GGA-PBE predicts that Zr at the Ta position (Zr_Ta) in Ta2O5 (tantalum oxide) (No. 55) (1 out of 8) has a calculated largest Eg near the Fermi energy of 3.017 eV and a calculated gap between the highest occupied and lowest unoccupied levels of 0.000 eV. Measurements on undoped Ta2O5 (Amm2) find a band gap of 4.0 eV (powder, diffuse reflectance). HSEsol gives α-quartz O2Si (No. 154) a calculated largest Eg near the Fermi energy of 7.595 eV and a calculated gap between the highest occupied and lowest unoccupied levels of 7.595 eV. Measurements on it find a band gap of 9.0 eV (quartz, approximate). r²SCAN gives S at the O position (S_O) (site 4 of 4) in HfZrO4 (hafnium zirconium oxide) (No. 7) (1 out of 16) a calculated largest Eg near the Fermi energy of 3.727 eV and a calculated gap between the highest occupied and lowest unoccupied levels of 3.727 eV. GGA-PBEsol gives a neutral vacancy on the O sublattice (V_O) in ReO3-type O3W (32-atom supercell) (remark: doubtful: the moment doesn't fit the electron count, so bands are partly filled on this k-mesh) a calculated largest Eg near the Fermi energy of 0.557 eV and a calculated gap between the highest occupied and lowest unoccupied levels of 0.000 eV. Measurements on undoped O3W (monoclinic, P21/c) find a band gap of 2.61 eV (powder, UV-vis diffuse reflectance).